Calculated properties

## Li$_4$Zn$_3$CdAs$_4$ (P-43m, no. 215)
PET-OMAD-S (machine-learned potential) results
bulk modulus: 56 GPa

## AlGaPAs (Pm)
PET-OMAD-S (machine-learned potential) results
bulk modulus: 73 GPa

## SiTeS (I2$_1$2$_1$2$_1$, no. 24)
PW91 results
bulk modulus: 19 GPa

## Mg$_2$TiSnO$_6$ (R3, no. 146)
rigid-ion Morse (force field) results
bulk modulus: 156 GPa

## Pt2Al3Ga (Pn-3m)
r2SCAN meta-GGA results
bulk modulus: 142 GPa

## In5GaSb6 (Cm)
SevenNet-l3i5+D3(BJ) (machine-learned potential) results
bulk modulus: 40 GPa

## Al$_3$GaPSb$_3$ (Amm2, no. 38)
PET-OMAD-S (machine-learned potential) results
bulk modulus: 56 GPa

## AgCuCl$_2$ (P3m1, no. 156)
DFT (PBE) results
bulk modulus: 36 GPa

## FeCoNi (P3m1, no. 156)
DFT (PBEsol) results
bulk modulus: 205 GPa
experiment: FeCoNi (alloy, Fm-3m): bulk modulus 177 GPa (from single-crystal sound velocities)

## alpha-Sn
DFT (PBEsol) results
bulk modulus: 42 GPa
experiment: bulk modulus 43 GPa (diamond cubic (alpha))

## Zn5SSe2Te2 (Cm)
PET-OMat-S (machine-learned potential) results
bulk modulus: 51 GPa

## In2GaTe2Se (P3m1)
DFT (PBEsol) results
bulk modulus: 50 GPa

## YSiGeTaO$_8$ (I-4, no. 82)
SevenNet-0 (machine-learned potential) results
bulk modulus: 182 GPa

## InGa2Al2P5 (Imm2)
SevenNet-0+D3(BJ) (machine-learned potential) results
bulk modulus: 82 GPa

## SnSiO4 (C2221)
DFT (PBE) results
bulk modulus: 13 GPa

## Mg2Zn2SiGeO8 (Imm2)
DFT (PBE) results
bulk modulus: 169 GPa

## ordered In$_{0.5}$Ga$_{0.5}$Se (P-3m1, no. 164)
DFT-LDA results
bulk modulus: 30 GPa

## Mo3InTe3 (P63/m)
PET-OMAD-S (machine-learned potential) results
bulk modulus: 37 GPa

## Ru$_3$Rh (Pm-3m, no. 221)
DFT (PBE) results
bulk modulus: 298 GPa

## ZrWN$_2$ (P-6, no. 174)
MACE-MPA-0 (machine-learned potential) results
bulk modulus: 249 GPa

## MgZnSn$_2$O$_6$ (R3, no. 146)
MACE-MPA-0 (machine-learned potential) results
bulk modulus: 147 GPa

## Cu$_3$AgI$_4$ (P-43m, no. 215)
DFT (PBEsol) results
bulk modulus: 45 GPa

## BaSrTiSnO$_6$ (F-43m, no. 216)
SevenNet-l3i5 (machine-learned potential) results
bulk modulus: 152 GPa

## Bi$_3$SbSeTe$_5$ (Pm, no. 6)
PET-OMat-S+D3(BJ) (machine-learned potential) results
bulk modulus: 36 GPa